Computed values

We ran LDA on the (110) L21 Ni$_{2}$MnGe surface (6.2 Å thick layer) (remark: doubtful: it includes the strain energy of another functional's geometry) and found that its surface formation energy is 1.85 J m⁻².

When neutral H$_{i}$ in AlInS$_{3}$ in R3c (30-atom supercell, referenced to the pure elements) is calculated with PBE, the formation energy is 1.39 eV.

When quartz-type germania is calculated with HSEsol, the computed band gap is 5.02 eV. Measurements on it find a band gap of 6.6 eV (hexagonal, quartz type).

We ran r2SCAN+D4 on a 2D sheet of beta-gallium selenide in P6$_{3}$/mmc (2 ML) (remark: doubtful) and found that its conduction-band effective mass is 0.16 mₑ.

When a 2D sheet of alpha-tin monoxide (4 ML) is calculated with BLYP, the computed band gap is 0.46 eV. In experiments on SnO (P4/nmm), the optical gap is 4.2 eV (nanostructure, 1 layer, electron energy-loss onset).

We ran PBE on ZrPbSe$_{3}$ in Cm and found that its computed band gap is 0.00 eV.

We ran PBEsol on a (001)-oriented surface of potassium hydride (KH) in Fm$\bar{3}$m (5.6 Å thick layer) (remark: doubtful) and found that its shortest interatomic contact is 2.762 angstrom.

When a (010)-oriented surface of nickel monosilicide (NiSi) in Pmmn (8.1 Å thick layer) is calculated with r2SCAN, the electron work function is 4.95 eV. As measured, NiSi (Pnma) has a work function of 4.84 eV (approximate value).

We ran SevenNet-l3i5 (machine-learned potential) on C$_{N}$ (site 1 of 3) in Sc$_{4}$YN$_{5}$ in R$\bar{3}$m (1 of 15 replaced) and found that its ΔE$_{sub}$ is 3.23 eV.

When neutral V$_{S}$ (site 3 of 3) in MoHfS$_{3}$Te in P3m1 (24-site supercell) is calculated with PBE (remark: doubtful: the average over energy may be far from the value at the Fermi level itself, and can even change the other way), the D(E) averaged from about 0.4 eV below to about 0.4 eV above E$_{F}$ is 0.347 states/eV per atom.

When a 2D sheet of CdCaCl$_{4}$ in C2/m (2 ML) is calculated with HSE06@PBE, the computed direct band gap is 5.337 eV.

When the (010) ordered Ga$_{0.75}$Al$_{0.25}$As surface in Cm (5.9 Å thick layer) is calculated with PBE, the valence band maximum below the vacuum level is 5.28 eV.

We ran PBE on h-gallium telluride (remark: doubtful: it includes the strain energy of another functional's geometry) and found that its enthalpy of formation is -0.35 eV/atom. In experiments on GaTe (C2/m), the formation enthalpy is -78 kJ/mol, or -0.40421 eV/atom (298 K, calorimetry).

When P substituting for S in MgBe4SSe4 in Imm2 (1 in 5) is calculated with r2SCAN, the unit-cell parameter a is 3.694 angstrom, the unit-cell edge length b is 3.683 angstrom, the lattice parameter c is 26.85 angstrom, the average distance from the dopant site to its 4 nearest neighbors is 2.341 angstrom and the change in average atomic volume is 0.285 %.

We ran PBEsol on neutral V$_{I}$ in ordered Cs$_{0.5}$Rb$_{0.5}$I in P4/mmm (32-site supercell) and found that its avg. 1NN radial relaxation around the defect (+ outward, − inward) is 0.030 angstrom and its maximum host-atom displacement Δr$_{max}$ is 0.071 angstrom.

When C$_{N}$ (site 3 of 4) in AlScY$_{6}$N$_{8}$ in C2/m (x_C = 6.25%) is calculated with PBE, the total magnetization of the cell is 1.018 μ_B and the largest local spin magnetic moment μ$_{spin}$ is 0.545 μ_B.

We ran PBEsol on NiFe$_{3}$B$_{2}$ in Cmcm and found that its unit-cell parameter a is 7.000 angstrom, its unit-cell edge length b is 7.145 angstrom and its lattice parameter c is 4.139 angstrom.

We ran PBEsol on the (010) Al$_{4}$TaTi surface in Amm2 (3.9 Å thick layer) and found that its mean nearest-neighbour distance is 2.729 angstrom, its vertical distance between the film's topmost and bottommost nuclei is 2.100 angstrom and its shortest interatomic contact is 2.634 angstrom.

We ran rev-vdW-DF2 on the (001) rocksalt zirconium nitride surface in Fm$\bar{3}$m (6.8 Å thick layer) (remark: doubtful: it includes the strain energy of another functional's geometry) and found that its surface formation energy is 1.71 J m⁻².

When neutral V$_{F}$ (next to 1 Sn) in t-barium tetrafluorostannate (24-site supercell) is calculated with r2SCAN+D3(BJ), the avg. 1NN radial relaxation around the defect (+ outward, − inward) is 0.566 angstrom and the maximum host-atom displacement Δr$_{max}$ is 0.566 angstrom.

We ran PBEsol on Ge$_{Ga}$ in GaAl$_{3}$Sb$_{2}$As$_{2}$ in Fmm2 (1 of 4 replaced) (remark: doubtful: it includes the strain energy of another functional's geometry) and found that its ΔE$_{sub}$ is 1.03 eV.

When the (010) ordered Ta$_{0.5}$Nb$_{0.5}$N surface in Imm2 (7.2 Å thick layer) is calculated with HSE06, the electron work function is 4.77 eV.

We ran PET-OMAD-S (machine-learned potential) on Al$_{4}$C$_{2}$Si in R$\bar{3}$m and found that its Hill shear modulus is 56.98 GPa, its Young's modulus (Voigt–Reuss–Hill average) is 147.6 GPa, its C$_{11}$ is 174.7 GPa, its C$_{12}$ is 91.39 GPa, its C$_{13}$ is 80.22 GPa and its C$_{33}$ is 234.5 GPa.

We ran PBEsol on neutral V$_{Hf}$ (site 1 of 2) in TiZrHf$_{2}$O$_{8}$ in Pm (24-site supercell) and found that its avg. 1NN radial relaxation around the defect (+ outward, − inward) is 0.158 angstrom and its maximum host-atom displacement Δr$_{max}$ is 0.393 angstrom.

We ran r2SCAN on the (100) Pd$_{2}$CaGe$_{2}$ surface in I4/mmm (8.7 Å thick layer) (remark: doubtful: it includes the strain energy of another functional's geometry) and found that its surface formation energy is 1.07 J m⁻².

When C$_{N}$ (next to 3 Hf and 3 Zr) in TiZrHfN$_{3}$ in P3m1 (1 of 12 replaced) is calculated with rSCAN, the D(E) averaged from about 0.4 eV below to about 0.4 eV above E$_{F}$ is 0.338 states/eV per atom.

We ran LDA on a 2D sheet of antimony(III) telluride (Sb$_{2}$Te$_{3}$) in Pnma (1L) and found that its computed band gap is 0.72 eV. In experiments on Sb2Te3 (phase not stated), the band gap is 0.3 eV (approximate value, p-type).

When neutral Ti$_{Pb}$ in TiHfPb$_{2}$O$_{6}$ in Pmm2 (30-site supercell) is calculated with PBEsol, the total magnetization of the cell is 2 μ_B.

When hafnium monosilicide (HfSi) in P6$_{3}$/mmc is calculated with PBE, the enthalpy of formation is -0.44 eV/atom. In experiments on HfSi (Pnma), the formation enthalpy is -142.26 kJ/mol.

When neutral V$_{Se}$ in ZnCd$_{2}$S$_{2}$Se in I$\bar{4}$m2 (30-site supercell) is calculated with r2SCAN, the avg. 1NN radial relaxation around the defect (+ outward, − inward) is -0.503 angstrom and the maximum host-atom displacement Δr$_{max}$ is 0.510 angstrom.

When Ni$_{4}$Co$_{2}$FeMn in Pmm2 is calculated with r2SCAN, the D(E) averaged from about 0.4 eV below to about 0.4 eV above E$_{F}$ is 0.653 states/eV per atom, the spin polarization near E$_{F}$ is -50.15 % and the largest local spin magnetic moment μ$_{spin}$ is 3.418 μ_B.

We ran LDA on a (001) film of PbS (about 15 Å thick, with Sn for the outermost Pb) and found that its valence band maximum below the vacuum level is 4.73 eV.